Crystal & Space group & Case & Method & Mean atomic volume [Å3/atom] & experiment \\
\hline
Mg2ZrO4 & Imma & - & DFT (PBEsol) & 12 & - \\
IrPdSi & P-62m & - & DFT (PBEsol) & 14 & - \\
Pb$_{3}$SeTe$_{2}$ & P-3m1 & - & DFT (PBEsol) & 31 & - \\
NbTaAsP & Imm2 & (010)-plane biaxial strain: -1.5% & DFT (PBEsol) & 16 & - \\
TiHfSrBaO$_{6}$ & P4$_{2}$/mmc & - & SevenNet-l3i5 (machine-learned potential) & 14 & - \\
Ni & Fm-3m & ferromagnetic (001) sheets with alternating magnetization & DFT (PBEsol) & 10 & Ni (Fm-3m): volume = 10.94 Å³/atom (diffraction) \\
MnS & P6$_{3}$/mmc & at 2.5 GPa & DFT (PBEsol) & 13 & MnS (F-43m) at ambient pressure: volume = 21.95 Å³/atom (diffraction) \\
InAlGa2O6 & Cm & +1.2% uniaxial strain along [100] & DFT (r2SCAN) & 11 & - \\
HfZrO$_{4}$ & P-4m2 & under uniaxial strain of +1.2% in the [110] direction & DFT (PBE) & 11 & - \\
Fe$_{2}$BiTiO$_{6}$ & R3 & (0001)-plane biaxial strain: +3% & DFT (PBEsol) & 12 & - \\
HfTiV2O8 & Imm2 & -0.8% biaxial strain in the (001) plane & DFT-LDA & 10 & - \\
SiO$_{2}$ & C2 & - & DFT (PBEsol) & 14 & SiO2 (P3221): volume = 12.55 Å³/atom (diffraction) \\
AgCo & Pm-3m & - & EAM (force field) & 14 & - \\
AlInPAs & P3m1 & under uniaxial strain of +1.5% in the [11-20] direction & DFT (PBE) & 25 & - \\
PtMg$_{2}$Li & Fm-3m & (001)-plane biaxial strain: -0.5% & DFT (PBE) & 17 & - \\
MnCdTe$_{2}$ & R-3m & - & DFT (PBE) & 26 & - \\
InAg & P4/mmm & - & DFT (r2SCAN) & 20 & - \\
Ta$_{2}$N & I4$_{1}$/amd & - & DFT (PBEsol) & 13 & - \\
Ti3TaSi8 & Cm & +1.2% uniaxial strain along [010] & DFT (PBEsol) & 14 & - \\
BiCo$_{3}$InS$_{2}$ & R-3m & (0001)-plane biaxial strain: +1.5% & MACE-MPA-0 (machine-learned potential) & 17 & - \\
bct Sn & I4/mmm & (110)-plane biaxial strain: -2.4% & DFT-LDA & 25 & unstrained Sn (I4/mmm): volume = 29.51 Å³/atom (diffraction) \\
Sn$_{3}$Ni$_{12}$Sb & Pmm2 & - & MACE-MPA-0 (machine-learned potential) & 13 & - \\
cubic perovskite TiBaO$_{3}$ & - & at 6 GPa & PET-MAD-S 1.6 (machine-learned potential) & 12 & TiBaO3 (Pm-3m) at ambient pressure: volume = 13.14 Å³/atom (298 K, diffraction) \\
HgPb$_{2}$S$_{2}$Te & P3m1 & - & DFT (PBE) & 34 & - \\
Co2GeSi & P21 & -0.5% uniaxial strain along [001] & PET-OMat-S (machine-learned potential) & 12 & - \\
InBiSe2 & R-3m & - & DFT (PBEsol) & 27 & - \\
SnSiO$_{4}$ & F-43m & - & DFT (PBE) & 23 & - \\
NbTaLi$_{2}$O$_{6}$ & R3 & (0001)-plane biaxial strain: +1.6% & DFT (PBEsol) & 11 & - \\
ThCr2Si2-type Co$_{2}$LaP$_{2}$ & I4/mmm & - & DFT (PBEsol) & 15 & - \\
VCrO$_{3}$ & R3c & - & PBE+U & 10 & - \\
TiZr$_{2}$HfO$_{8}$ & I-42m & under uniaxial strain of +3% in the [100] direction & DFT (r2SCAN) & 11 & - \\
ZrHfSe$_{4}$ & P-4m2 & - & MACE-MPA-0+D3(BJ) (machine-learned potential) & 23 & - \\